First-principles data

According to AM05, beta1-Cu3Al in #225 has a mean atomic volume of 12.0 Å3/atom.
According to LDA, InAlPAs in #25 has a mean atomic volume of 23.4 Å3/atom.
According to LDA, LiCuIn2Te4 in #121 has a mean atomic volume of 30.2 Å3/atom.
According to LDA, Na4H2O2BrCl in Pm (-2% uniaxial strain along [010]) has a mean atomic volume of 14.5 Å3/atom.
According to r2SCAN, LuSbO4 in #88 has a mean atomic volume of 12.1 Å3/atom.
When SiC (P3m1) at ambient pressure is measured, the volume is 10.34 Å³/atom (diffraction). At the OFR2 level, 10H-carborundum in #156 (at 4 GPa) shows a mean atomic volume of 10.2 Å3/atom.
According to PET-MAD-S 1.6 (machine-learned potential), BGa3Al4N8 in #156 has a mean atomic volume of 10.3 Å3/atom.
At the HSE06 level, GeSb3 in #166 shows a mean atomic volume of 28.8 Å3/atom.
According to optB86b-vdW, Mg2BiN in #166 has a mean atomic volume of 17.6 Å3/atom.
According to vdW-DF2, Rb2LiIrI6 in #164 has a mean atomic volume of 41.1 Å3/atom.
According to HISS, Hg5SSeTe3 in #8 has a mean atomic volume of 31.4 Å3/atom.
According to MACE-MPA-0+D3(BJ) (machine-learned potential), In3Ga5Se5S3 in #156 (+1.5% biaxial strain in the (0001) plane) has a mean atomic volume of 26.1 Å3/atom.
At the HSE06 level, double perovskite Ba2MgTeO6 shows a mean atomic volume of 13.4 Å3/atom.
At the r2SCAN level, TaMoInC in #187 shows a mean atomic volume of 15.1 Å3/atom.
According to optB86b-vdW, Ru7Al in Fm-3m has a mean atomic volume of 13.6 Å3/atom.
At the PBEsol level, La6Sn2ON in Fm-3m shows a mean atomic volume of 25.2 Å3/atom.